DFT results

CdZn2S3 in P3m1
functional: PBE0@PBE
calculated largest energy gap near the Fermi level: 3.126 eV
calculated energy gap between occupied and unoccupied states: 3.126 eV

WMo3Se8 in No. 187, neutral selenium vacancy defect (Vac_Se) (site 3 of 4), 36 atoms per supercell
functional: HSE06@PBE
calculated largest energy gap near the Fermi level: 0.804 eV
calculated energy gap between occupied and unoccupied states: 0.804 eV

CdI2-type MgI2, neutral magnesium vacancy defect (Vac_Mg), 27 atoms per supercell
functional: PBE+D3(BJ)
remark: doubtful: the moment doesn't fit the electron count, so bands are partly filled on this k-mesh
calculated largest energy gap near the Fermi level: 3.389 eV
calculated energy gap between occupied and unoccupied states: 0.000 eV

BaPbTi2O6 in No. 44, neutral oxygen vacancy defect (Vac_O) (site 3 of 3), 30 atoms per supercell
functional: GGA-PBE
calculated largest energy gap near the Fermi level: 1.837 eV
calculated energy gap between occupied and unoccupied states: 0.323 eV

GeC7 in P-43m
functional: GGA-PBEsol
calculated largest energy gap near the Fermi level: 2.302 eV
calculated energy gap between occupied and unoccupied states: 2.302 eV

alpha-LiAlO2 in No. 166, nitrogen at the oxygen position (N_O), -0.75% biaxial strain in the (0001) plane (cubic {111}), 1 in 14 substituted
functional: HSE06@PBE
calculated largest energy gap near the Fermi level: 5.560 eV
calculated energy gap between occupied and unoccupied states: 2.240 eV
total magnetic moment per cell: 1 Bohr magnetons
largest atomic spin magnetic moment: 0.245 Bohr magnetons

K2Na3Br5 in No. 139, cesium at the potassium position (Cs_K), 1 in every 10 substituted
functional: r2SCAN+D4
calculated largest energy gap near the Fermi level: 4.753 eV
calculated energy gap between occupied and unoccupied states: 4.753 eV

MoWSe4 in P-6m2, neutral Mo vacancy, 24-atom cell
functional: vdW-DF
calculated largest energy gap near the Fermi level: 0.274 eV
calculated energy gap between occupied and unoccupied states: 0.000 eV
experiment: Mo0.5W0.5Se2 (monolayer, P63/mmc): optical gap = 1.57 eV (monolayer, 300 K, photoluminescence)

Pb2ZrTiO6 in No. 99
functional: GGA-PBEsol
calculated largest energy gap near the Fermi level: 1.708 eV
calculated energy gap between occupied and unoccupied states: 1.708 eV

GaAlN2 in No. 156, neutral antisite aluminum on the gallium sublattice (Al_Ga), 36 atoms per supercell
functional: GGA-PBEsol
calculated largest energy gap near the Fermi level: 2.955 eV
calculated energy gap between occupied and unoccupied states: 2.955 eV

ScHO2 in Cmc21
functional: B3LYP
calculated largest energy gap near the Fermi level: 6.524 eV
calculated energy gap between occupied and unoccupied states: 6.524 eV

Bi3AlO6 in R3, Sn substituting for Bi (site 3 of 3), 1 in 9
functional: HSE06@PBE
calculated largest energy gap near the Fermi level: 1.329 eV
calculated energy gap between occupied and unoccupied states: 0.985 eV
total magnetic moment per cell: 1 Bohr magnetons
largest atomic spin magnetic moment: 0.194 Bohr magnetons

InGa3Te2Se2 in No. 156, neutral antisite indium on the gallium sublattice (In_Ga) (next to 1 Ga and 3 Te), 32 atoms per supercell
functional: HSE06
remark: doubtful: the step to a band edge, which was taken from another method's bands, may not hold here
calculated largest energy gap near the Fermi level: 0.454 eV
calculated energy gap between occupied and unoccupied states: 0.454 eV

In3Ga2AlN6 in No. 156, tin at the gallium position (Sn_Ga) (site 2 of 2), 1 in every 6 substituted
functional: r2SCAN+rVV10
calculated largest energy gap near the Fermi level: 0.284 eV
calculated energy gap between occupied and unoccupied states: 0.000 eV

rhombohedral BiFeO3, neutral bismuth vacancy defect (Vac_Bi), 30 atoms per supercell
functional: r²SCAN
calculated largest energy gap near the Fermi level: 0.598 eV
calculated energy gap between occupied and unoccupied states: 0.000 eV

Ga4Te2SeS in No. 156, neutral tellurium vacancy defect (Vac_Te) (site 1 of 2), 32 atoms per supercell
functional: HSE06@PBE
calculated largest energy gap near the Fermi level: 0.469 eV
calculated energy gap between occupied and unoccupied states: 0.469 eV